Calculated properties

Rb2Te [Pnma]
functional: HSE06+D3
net magnetization: 0.00 μ_B/atom

Ca-Cu-Ga compound CaCu$_3$Ga$_2$ [Cmmm], wavelength: 555, thickness: 10
functional: PBEsol, for the best-conducting or the mean polarisation
remark: above a zero of ε1 at 1.98 eV that is too damped to count
lowest plasmon energy for the electric field along the most conductive direction or averaged over directions: 13.19 eV

LaTaO$_4$ (lanthanum orthotantalate) [C2/c]
functional: r²SCAN
enthalpy of formation: -3.52 eV atom⁻¹

Cs2CaSnCl6 [Fm-3m]
functional: HSE06
calculated minimum direct band gap: 4.46 eV

Ba2Sr4N3H3 [C2/m]
functional: r2SCAN+rVV10
enthalpy of formation: -0.77 eV atom⁻¹

LaNiSb (lanthanum nickel antimonide) [P6$_3$/mmc], compare: mixture
functional: RPBE against the same mixture
ΔE$_{RPBE}$ vs. competing-phase mixture: -14 meV atom⁻¹

cubic perovskite barium metasilicate
functional: HSE06
remark: without LO-TO splitting
highest-frequency Γ mode without LO–TO splitting: 543 1/cm

NaYGa4 [P-6m2]
functional: r²SCAN
enthalpy of formation: -0.49 eV atom⁻¹

Sr2BiNbO6 [Pc]
functional: a calculation of effective masses (r2SCAN on HSE06's structure, without spin-orbit coupling)
splitting between the spin-up and spin-down valence band maxima: 0.00 eV

BaSrTi$_2$O$_6$ (BST 50/50) [Cm]
functional: r2SCAN+rVV10
calculated band gap E$_g$: 2.45 eV
lab value: Ba0.5Sr0.5TiO3 (alloy, Pm-3m): optical gap = 3.2 eV (film, spin-coated at 8000 rpm on Si(100), annealed 850 C, reflectance Tauc plot)

CsRhSe2 [R-3m]
functional: r2SCAN+rVV10
average volume per atom: 25.0 Å3/atom

α-ditantalum carbide
functional: r2SCAN+rVV10, for the best-conducting or the mean polarisation
lowest plasmon energy for the electric field along the most conductive direction or averaged over directions: 22.70 eV

β-SrCN2 [R-3m]
functional: optB86b-vdW
average volume per atom: 17.0 Å3/atom
lab value: volume = 17.12 Å³/atom (293 K, diffraction)

TlHgBr$_3$ (thallium mercury bromide) [Pnma]
functional: HSE06
calculated band gap E$_g$: 2.92 eV

Dy-Hg-Sn compound Dy$_2$HgSn [Fm$\bar{3}$m]
functional: r²SCAN
average volume per atom: 25.7 Å3/atom

Zn$_2$P$_2$Se$_6$ (zinc phosphorus triselenide) [P$\bar{3}$1m]
functional: HSE06
calculated band gap E$_g$: 1.95 eV

Mg$_3$InSb$_3$ (magnesium indium antimonide) [C222$_1$]
functional: r²SCAN
average volume per atom: 31.2 Å3/atom

Sn$_3$Se$_2$S [P2$_1$/m]
functional: HSE06
calculated minimum direct band gap: 0.96 eV

B2 IrAl [Pm-3m]
functional: r²SCAN
average volume per atom: 13.4 Å3/atom

La$_2$RuN$_3$ (lanthanum ruthenium nitride) [Immm]
functional: PBEsol
average volume per atom: 14.9 Å3/atom

RbBaIrH6 [F-43m]
functional: PBEsol
average volume per atom: 14.6 Å3/atom

Li$_4$H$_3$F [P$\bar{6}$m2]
functional: PBEsol
enthalpy of formation: -1.03 eV atom⁻¹

elpasolite Cs$_2$NaLaI$_6$
functional: r²SCAN
net magnetization: 0.00 μ_B/atom

Mg-Pt-Bi compound MgPt$_2$Bi$_3$ [R3m]
functional: r²SCAN
average volume per atom: 24.6 Å3/atom